compound & space group & experiment & theory & volume [Å³/atom] \\
\hline
half-Heusler ScPtBi & - & - & r2SCAN+D4 & 23 \\
cubic CsBi$_{2}$F$_{7}$ & Fm-3m, no. 225 & - & r2SCAN+rVV10 & 19 \\
rhombohedral Ag$_{2}$MnO$_{2}$ & R-3m, no. 166 & - & DFT-r2SCAN & 13 \\
LaCrO4 & I41/amd & - & r2SCAN+U & 15 \\
Sc2CdAl & Fm-3m & - & DFT-r2SCAN & 21 \\
rhombohedral Li$_{3}$PtPb & R3m, no. 160 & - & DFT-r2SCAN & 17 \\
trigonal BeTiN$_{2}$ & P3m1, no. 156 & - & DFT-r2SCAN & 9 \\
rhombohedral Li$_{4}$Ni$_{9}$Si$_{3}$ & R32, no. 155 & - & DFT-r2SCAN & 11 \\
tetragonal Na$_{5}$Co$_{2}$S$_{5}$ & I4mm, no. 107 & volume = 21.71 Å³/atom (diffraction) & DFT-r2SCAN & 21 \\
trigonal CuBr$_{3}$ & P3$_{1}$21, no. 152 & - & rev-vdW-DF2 & 28 \\
trigonal Cs$_{3}$Bi$_{2}$Cl$_{9}$ & - & - & DFT-r2SCAN & 35 \\
tetragonal Li$_{3}$Ni$_{2}$CuSi$_{2}$ & P-4m2, no. 115 & - & DFT-r2SCAN & 11 \\
BaAlSiN3 & Cc & - & DFT-r2SCAN & 13 \\
cubic RbCo$_{2}$F$_{6}$ & F-43m, no. 216 & - & r2SCAN+U & 14 \\
monoclinic AgPdZr$_{2}$F$_{11}$ & C2/m, no. 12 & volume = 15.31 Å³/atom (diffraction) & DFT-r2SCAN & 16 \\
tetragonal CsLi$_{2}$TaS$_{4}$ & I-42m, no. 121 & - & DFT-r2SCAN & 26 \\
Be2BCN & P63/mmc & - & DFT-HSE06 & 7 \\
triclinic PtXeF$_{6}$ & P-1, no. 2 & - & DFT-r2SCAN & 18 \\
rhombohedral RbSr$_{3}$Sn$_{3}$Cl$_{13}$ & R3, no. 146 & - & HSEsol & 30 \\
BaY4Sb12 & Im-3 & - & DFT-r2SCAN & 35 \\
hexagonal Zr$_{2}$Fe$_{3}$Ni$_{9}$P$_{7}$ & P-6, no. 174 & - & DFT-PBEsol & 12 \\
orthorhombic Ba$_{6}$Mg$_{7}$H$_{26}$ & Immm, no. 71 & - & DFT-r2SCAN & 13 \\
Y(OH)F2 & Pna21 & - & DFT-PBE & 11 \\
CsZnCl3 & Pnma & - & r2SCAN+rVV10 & 28 \\
hexagonal LiBaP & P6$_{3}$/mmc, no. 194 & - & r2SCANh & 26 \\
MnPO4 & C2221 & - & r2SCAN+rVV10 & 13 \\
monoclinic YPt$_{2}$Sn$_{2}$ & P2$_{1}$/m, no. 11 & - & DFT-r2SCAN & 22 \\
tetragonal Hg$_{7}$F$_{13}$ & P4/mmm, no. 123 & - & DFT-r2SCAN & 14 \\
rhombohedral GdYFe$_{4}$ & R-3m, no. 166 & - & DFT-r2SCAN & 17 \\
tetragonal Ba$_{2}$HfSnO$_{6}$ & P4/mmm, no. 123 & - & DFT-HSE06 & 14 \\
Nb4C3 & R-3m & - & DFT-PBE & 13 \\
triclinic LaCu$_{3}$Mn$_{4}$O$_{12}$ & P-1, no. 2 & - & DFT-r2SCAN & 10 \\